Calculated properties

| Crystal | Symmetry | Case | measured | Method | Volume [Å³ per atom] |
|---|---|---|---|---|---|
| ScAgOSe | P4/nmm | - | - | hybrid DFT (HSE06) | 17 |
| ScLi2Sb | P4/mmm, tetragonal | - | - | OFR2 | 20 |
| SrCa2Zn | P4/mmm, tetragonal | - | - | PET-OMat-S (machine-learned potential) | 36 |
| AlN | P42/mnm, tetragonal | - | AlN (P63mc): volume 10.43 Å³/atom (diffraction) | DFT (PBEsol) | 11 |
| SnS | Pnma, orthorhombic | +2.4% axial strain in the [001] direction | unstrained SnS (Pnma): volume 24.54 Å³/atom (diffraction) | MS0 | 25 |
| ScCu2Ga4 | R-3m | - | - | r2SCAN+SOC | 16 |
| ordered Mg0.25Cd0.25Hg0.5Te | Pm, monoclinic | - | - | DFT (r2SCAN) | 35 |
| Mg2HgS3 | Cc, monoclinic | - | - | PET-OMAD-S (machine-learned potential) | 23 |